First-principles data

With HSE06, we obtain for LuOCl (P4/nmm) an average volume per atom of 18.8 A^3/atom.
As measured, SiS2 (Ibam) has a volume of 24.65 Å³/atom (diffraction). With HSE06+D3, we obtain for orthorhombic SiS2 (Ibam) an average volume per atom of 23.2 A^3/atom.
With r2SCAN, we obtain for Sr3WO6 (R-3) an average volume per atom of 14.9 A^3/atom.
Calculations on (PHF2)(HPOF2) (P-1) with r2SCAN+rVV10 yield an average volume per atom of 13.6 A^3/atom.
Measurements on LiCaPb (P-6m2) find a volume of 25.73 Å³/atom (293 K, diffraction). With r2SCAN, we obtain for LiCaPb (P-6m2) an average volume per atom of 25.8 A^3/atom.
Calculations on Mn2Pt8Si3 (I4/mmm) with r2SCAN yield an average volume per atom of 15.2 A^3/atom.
Calculations on K2Fe4O7 (P-31m) with r2SCAN+U yield an average volume per atom of 12.4 A^3/atom.
With r2SCAN, we obtain for Pb2SnS4 (Pbam) an average volume per atom of 26.2 A^3/atom.
With PBE, we obtain for PrIrSi (P213) an average volume per atom of 21.7 A^3/atom.
Calculations on PbAlF5 (C2/m) with r2SCAN+rVV10 yield an average volume per atom of 12.1 A^3/atom.
Calculations on MnAlSi (Fdd2) with r2SCAN yield an average volume per atom of 12.4 A^3/atom.
With r2SCAN, we obtain for CsBaPaZrO6 (F-43m) an average volume per atom of 16.2 A^3/atom.
With HSE06, we obtain for BaLu2O4 (Pnma) (no spin) an average volume per atom of 14.9 A^3/atom.
With PBE, we obtain for SrRu3Rh3As4 (P-6m2) an average volume per atom of 16.1 A^3/atom.
Calculations on Rb2CuRhCl6 (C2/c) with HSEsol yield an average volume per atom of 25.7 A^3/atom.
When Zr2Ni7 (C2/m) is measured, the volume is 12.76 Å³/atom (diffraction). Calculations on Zr2Ni7 (C2/m) with PBE yield an average volume per atom of 13.0 A^3/atom.
With r2SCAN+rVV10, we obtain for Ba2Sb (I-42d) an average volume per atom of 47.0 A^3/atom.
Calculations on Li2BaSnSe4 (I-42m) with r2SCAN+rVV10 yield an average volume per atom of 26.8 A^3/atom.
Calculations on RbCuThSe3 (Cmcm) with r2SCAN yield an average volume per atom of 29.3 A^3/atom.
With r2SCAN, we obtain for PbHf2O6 (P42/mnm) an average volume per atom of 13.1 A^3/atom.
Calculations on KMnHO (Cmce) with r2SCAN+rVV10 yield an average volume per atom of 15.2 A^3/atom.
With r2SCAN, we obtain for CsAuHg (Pnma) an average volume per atom of 32.9 A^3/atom.
With r2SCAN, we obtain for Ba2RhCuAs2 (Pmmn) an average volume per atom of 25.2 A^3/atom.
With HSE06, we obtain for YbHfO3 (Pnma) an average volume per atom of 12.9 A^3/atom.
When NaLuP2S6 (P-1) is measured, the volume is 21.83 Å³/atom (298 K, diffraction). Calculations on NaLuP2S6 (P-1) with r2SCAN yield an average volume per atom of 22.3 A^3/atom.
Calculations on Cs4Ag3Au (P4/mmm) with r2SCAN yield an average volume per atom of 42.3 A^3/atom.
Calculations on NaNpO2(BO3) (P63/mmc) with r2SCAN yield an average volume per atom of 11.9 A^3/atom.
Calculations on CrNbS2Cl4 (Fdd2) with PBE yield an average volume per atom of 24.6 A^3/atom.
Experiment gives LuFe2O4 (R-3m) a volume of 12.34 Å³/atom (diffraction). Calculations on LuFe2O4 (P2/m) with r2SCAN+U+rVV10 yield an average volume per atom of 12.2 A^3/atom.
As measured, CuFeO2 (P63/mmc) has a volume of 11.42 Å³/atom (diffraction). With PBE, we obtain for 2H-CuFeO2 (P63/mmc) an average volume per atom of 11.6 A^3/atom.
With r2SCAN, we obtain for NaCdPb (P-62m) an average volume per atom of 26.2 A^3/atom.
Calculations on Tl2Hg5Te6 (C2/c) with r2SCAN yield an average volume per atom of 39.0 A^3/atom.